First-principles data

According to DFT (r2SCAN), C2HfMoV (R3m, no. 160) has an average DOS within approximately ±0.2 eV of the Fermi level of 0.290 states/eV per atom, a Voigt–Reuss–Hill shear modulus of 143.1 GPa, a Hill-averaged Young's modulus of 357.1 GPa, an elastic stiffness coefficient c11 of 444.3 GPa, an elastic stiffness coefficient c12 of 111.9 GPa and an elastic stiffness coefficient c13 of 137.0 GPa. According to DFT (PBEsol), NbTaW2 (P4/mmm) has an average DOS within approximately ±0.2 eV of the Fermi level of 0.645 states/eV per atom, an average electron speed at the Fermi level of 7.066 10⁵ m/s, a Voigt–Reuss–Hill shear modulus of 83.94 GPa, a Hill-averaged Young's modulus of 227.1 GPa, an elastic stiffness coefficient c11 of 365.5 GPa and an elastic stiffness coefficient c12 of 219.2 GPa. According to DFT (PBE), Ga2NP (R3m, no. 160) has an average DOS within approximately ±0.2 eV of the Fermi level of 0.084 states/eV per atom. According to DFT (PBEsol), Hg2S (Pn-3m, no. 224) (remark: doubtful) has an average DOS within approximately ±0.2 eV of the Fermi level of 0.701 states/eV per atom. At the DFT (PBE) level, AgGaSn (R3m, no. 160) shows an average DOS within approximately ±0.2 eV of the Fermi level of 0.397 states/eV per atom and an average electron speed at the Fermi level of 10.05 10⁵ m/s. According to DFT (PBE), PtCu3 (Pm-3m) has an average DOS within approximately ±0.2 eV of the Fermi level of 0.451 states/eV per atom and an average electron speed at the Fermi level of 5.135 10⁵ m/s. According to WC, alpha-Ca (at 3 GPa) (remark: doubtful: the average over energy may be far from the value at the Fermi level itself, and can even change the other way) has an average DOS within approximately ±0.2 eV of the Fermi level of 1.136 states/eV per atom. According to DFT (PBEsol), gray tin (Sn) (+0.75% biaxial strain in the (110) plane) has an average DOS within approximately ±0.2 eV of the Fermi level of 0.076 states/eV per atom, a Voigt–Reuss–Hill shear modulus of 21.81 GPa, a Hill-averaged Young's modulus of 55.39 GPa, an energy relative to the unstrained structure of 0.715 meV/atom, an average in-plane stress (σxx + σyy)/2 (tensile > 0) of 0.555 GPa and a VRH Poisson's ratio of 0.270. Measurements on unstrained Sn (I41/amd) find a Poisson's ratio of 0.34 (298 K). Measurements on unstrained Sn (β (tetragonal), I41/amd) find a shear modulus of 20.6 GPa. Measurements on unstrained Sn (β, I41/amd) find a Young's modulus of 54 GPa. According to DFT (r2SCAN), Al3Cu (I4/mmm, no. 139) has an average DOS within approximately ±0.2 eV of the Fermi level of 0.339 states/eV per atom and an average electron speed at the Fermi level of 12.38 10⁵ m/s. At the DFT (r2SCAN) level, Zn2AuGe (F-43m) shows an average DOS within approximately ±0.2 eV of the Fermi level of 0.450 states/eV per atom and an average electron speed at the Fermi level of 9.991 10⁵ m/s. At the DFT (r2SCAN) level, hcp Cd (P63/mmc) (at 3 GPa) shows an average DOS within approximately ±0.2 eV of the Fermi level of 0.241 states/eV per atom. At the DFT (PBEsol) level, AlB2-type ZrB2 (P6/mmm) (-1% biaxial strain in the (10-10) plane) shows an average DOS within approximately ±0.2 eV of the Fermi level of 0.102 states/eV per atom, a direction-averaged ωp of 4.483 eV, a ρ0λ averaged over transport directions of 22.65 10⁻¹⁶ Ω m², an energy relative to the unstrained structure of 3.944 meV/atom and an average in-plane stress (σxx + σyy)/2 (tensile > 0) of -6.423 GPa. At the DFT (PBEsol) level, Rb (Im-3m) (at 2 GPa) shows an average DOS within approximately ±0.2 eV of the Fermi level of 0.910 states/eV per atom, an average electron speed at the Fermi level of 6.305 10⁵ m/s, a Voigt–Reuss–Hill shear modulus of 1.85 GPa, a Hill-averaged Young's modulus of 5.19 GPa, an elastic stiffness coefficient c11 of 9.96 GPa and an elastic stiffness coefficient c12 of 8.59 GPa. Experimentally, Rb (Im-3m) at ambient pressure has a C11 of 2.89 GPa (single crystal, 298 K). Experimentally, Rb (bcc, Im-3m) at ambient pressure has a shear modulus of 0.91 GPa (298 K, annealed), a Young's modulus of 2.35 GPa and a C12 of 2.5 GPa (298 K). At the LDA (VWN) level, gamma-CuTi-type AgZr (+1.2% uniaxial strain along [110]) shows an average DOS within approximately ±0.2 eV of the Fermi level of 0.569 states/eV per atom and an average electron speed at the Fermi level of 4.712 10⁵ m/s. According to DFT (PBEsol), rock-salt NZr (-2.25% biaxial strain in the (001) plane) has an average DOS within approximately ±0.2 eV of the Fermi level of 0.313 states/eV per atom, an average electron speed at the Fermi level of 10.50 10⁵ m/s, a direction-averaged ωp of 9.196 eV, an intraband plasma frequency ωp (E ∥ ab) of 9.308 eV, an unscreened plasma frequency along c of 8.967 eV and a ρ0λ averaged over transport directions of 6.384 10⁻¹⁶ Ω m². In the lab, NZr (Fm-3m) shows a plasma energy of 8.07 eV (film, 295 K, Drude-Lorentz fit to published optical spectra) and a plasma energy of 8.08 eV (film, Drude-Lorentz fit to a published dielectric function). At the DFT (r2SCAN) level, RuTi (Pm-3m, no. 221) (on the lattice of VRu) shows an average DOS within approximately ±0.2 eV of the Fermi level of 0.228 states/eV per atom and an average electron speed at the Fermi level of 8.159 10⁵ m/s. According to DFT (LDA), Al2CNTi4 (P-3m1, no. 164) has an average DOS within approximately ±0.2 eV of the Fermi level of 0.441 states/eV per atom. At the WC level, RhCuIn2 (P4/mmm) shows an average DOS within approximately ±0.2 eV of the Fermi level of 0.460 states/eV per atom and an average electron speed at the Fermi level of 5.721 10⁵ m/s. According to WC, CHfZr2 (P6_3/mmc, no. 194) (on the lattice of Zr2RuC) has an average DOS within approximately ±0.2 eV of the Fermi level of 0.394 states/eV per atom. According to DFT (PBEsol), beta-brass (CuZn) (Pm-3m, no. 221) has an average DOS within approximately ±0.2 eV of the Fermi level of 0.244 states/eV per atom, an average electron speed at the Fermi level of 12.89 10⁵ m/s, a direction-averaged ωp of 9.722 eV and a ρ0λ averaged over transport directions of 7.083 10⁻¹⁶ Ω m². According to PBEsol+SOC, MoSi2Zr (R-3m, no. 166) has an average DOS within approximately ±0.2 eV of the Fermi level of 0.637 states/eV per atom and an average electron speed at the Fermi level of 3.462 10⁵ m/s. According to DFT (PBEsol), B2 BePd has an average DOS within approximately ±0.2 eV of the Fermi level of 0.408 states/eV per atom, a Voigt–Reuss–Hill shear modulus of 72.32 GPa, a Hill-averaged Young's modulus of 192.9 GPa, an elastic stiffness coefficient c11 of 264.9 GPa, an elastic stiffness coefficient c12 of 158.1 GPa and an elastic stiffness coefficient c44 of 88.55 GPa. According to DFT (PBE), TiMo (Cmme) has an average DOS within approximately ±0.2 eV of the Fermi level of 1.428 states/eV per atom and an average electron speed at the Fermi level of 2.865 10⁵ m/s. At the DFT (r2SCAN) level, AlGeLa (I4_1md, no. 109) (+2.4% biaxial strain in the (001) plane) shows an average DOS within approximately ±0.2 eV of the Fermi level of 0.253 states/eV per atom, an intraband plasma frequency ωp (E ∥ ab) of 2.059 eV, an in-plane ρ0 × λ (⊥ c) of 56.14 10⁻¹⁶ Ω m², an energy relative to the unstrained structure of 10.38 meV/atom and an average in-plane stress (σxx + σyy)/2 (tensile > 0) of 2.703 GPa.